First-principles data

Task: estimate the PET-OMat-S (machine-learned potential) result for LaNi3Cu2 (space group No. 191).
Answer: average volume per atom 14.7 Å3/atom

Task: estimate the SevenNet-0 (machine-learned potential) result for rutile VO2 (space group No. 136) (ε_biax = -0.75% in the (110) plane).
Answer: average volume per atom 10.3 Å3/atom
In the lab, unstrained VO2 (P42/mnm) shows a volume of 9.77 Å³/atom (diffraction).

Q: What does r2SCAN meta-GGA give for L12 NbCo3?
A: The average volume per atom is 11.7 Å3/atom.

Q: What does SCAN+rVV10 give for BaHfAu2Ga2 (space group P-6m2)?
A: The average volume per atom is 22.1 Å3/atom.

Task: estimate the GGA-PBEsol result for zinc-blende CdS (space group F-43m).
Answer: average volume per atom 24.8 Å3/atom
Experimentally, it has a volume of 24.81 Å³/atom (diffraction).

Q: What does HSE06 hybrid DFT give for CsRb3Tl2In2Te4 (space group No. 6)?
A: The average volume per atom is 44.1 Å3/atom.

Task: estimate the optPBE-vdW result for BaLaIr2Ge6 (space group Amm2).
Answer: average volume per atom 21.3 Å3/atom

Q: What does TPSS give for Ba2NiSbO6 (space group No. 225)?
A: The average volume per atom is 13.0 Å3/atom.